First-principles data

Crystal  Symmetry  System  Functional  Remark  Result  lab value
hexagonal AgZrCd  P63/mmc  -  LAK  -  mean atomic volume 21.3 Å^3/atom  -
AgZr2Al  P4/mmm  -  EAM (force field)  -  elastic constant C44 35.68 GPa; polycrystalline Poisson's ratio ν (Hill average) 0.401; speed of sound (longitudinal, polycrystalline) 4.422 km s⁻¹; transverse elastic wave velocity in the polycrystal 1.796 km s⁻¹; elastic Debye temperature θD 220.9 K  -
RbICl2  P63/mmc  -  PET-OMat-S (machine-learned potential)  -  mean atomic volume 48.9 Å^3/atom  -
Ta2Mo3Ni  R-3m  on the lattice of Ta2V3Ni  rSCAN  -  average DOS within approximately ±0.2 eV of the Fermi level 1.034 states/eV per atom  -
Sc6YGaO12  R-3  -  hybrid DFT (HSE06)  -  calculated band gap 6.10 eV  -
Mg3TaNb2Pt6  Cmmm  -  DFT (r2SCAN)  -  density ρ 14.07 g/cm³; average nearest-neighbor distance 2.777 Å; unit-cell edge length a 4.071 Å; unit-cell parameter b 12.23 Å; c lattice constant 7.632 Å; avg. distance from Ta to its 12 NNs 2.836 Å  -
MoP  P-6m2  -  DFT (PBEsol)  -  mean atomic volume 14.1 Å^3/atom  volume = 14.35 Å³/atom (diffraction)
rock salt MnSe  -  -  TPSS  not the ground state  average DOS within approximately ±0.2 eV of the Fermi level 0.407 states/eV per atom; mean magnitude of the group velocity on the Fermi surface 4.980 10⁵ m/s; electron spin polarization in an energy window around EF 11.73 %; largest on-site spin moment 4.334 μB  -
tetragonal PdKRbH2  I4mm  -  DFT (r2SCAN)  -  CBM effective mass 0.35 m_e  -
rhombohedral In4CdAs4S  R3m  -  PET-OMAD-S (machine-learned potential)  -  formation energy from the elements -0.27 eV atom⁻¹  -
Al4NSb3  I-42m  +4.5% uniaxial strain along [110], other dimensions held  DFT (r2SCAN)  -  strain energy Es 18.71 meV/atom; uniaxial stress (+ tensile, − compressive) 5.556 GPa  -
RaMgPH  P3m1  +1% biaxial strain in the (0001) plane  rVV10+SOC  -  mean atomic volume 23.3 Å^3/atom  -